Computed values

| formula | space group | system | functional | remark | result | measured |
|---|---|---|---|---|---|---|
| TaRh2Ni | P4/mmm, No. 123 | neutral rhodium-on-nickel antisite defect, vs. pure elements, 32 atoms/cell | SevenNet-0 (machine-learned potential) | - | formation energy -0.48 eV | - |
| MgY2Al | P4/mmm | - | r²SCAN+SOC | - | density of states within about 0.4 eV of the Fermi level 0.656 states/eV per atom | - |
| CaLa3Pt2 | Pmc21, No. 26 | - | HSE06 | doubtful: it includes the strain energy of another functional's geometry | formation energy -0.86 eV/atom | - |
| YRh3Sn2 | P6mm | neutral Rh vacancy, 36-atom cell, from the pure elements | r²SCAN | - | formation energy 1.57 eV | - |
| Ta6AlGe | Pm-3, No. 200 | antimony substitutional on germanium, substitution level 1/4 | TM | - | density of states within about 0.4 eV of the Fermi level 1.027 states/eV per atom | - |
| wurtz-stannite Ag2CdSiS4 | - | germanium substitutional on silicon, substitution level 1/4 | r²SCAN+rVV10 | - | computed widest gap near the Fermi level 1.390 eV; computed gap between filled and empty levels 1.390 eV | undoped Ag2CdSiS4 (Pmn21): band gap 2.56 eV (powder, diffuse reflectance) |
| Mg2Ga2S5 | P-3m1, No. 164 | freestanding sheet, 1L | r²SCAN+D3(BJ) | - | cleavage energy 0.28 J/m2 | - |
| Hf3PtSe8 | P-3m1, No. 164 | neutral vacancy on the hafnium sublattice (site 2 of 2), vs. pure elements, 36 atoms/cell | HSE06+D3(BJ) | doubtful: it includes the strain energy of another functional's geometry | formation energy 9.32 eV | - |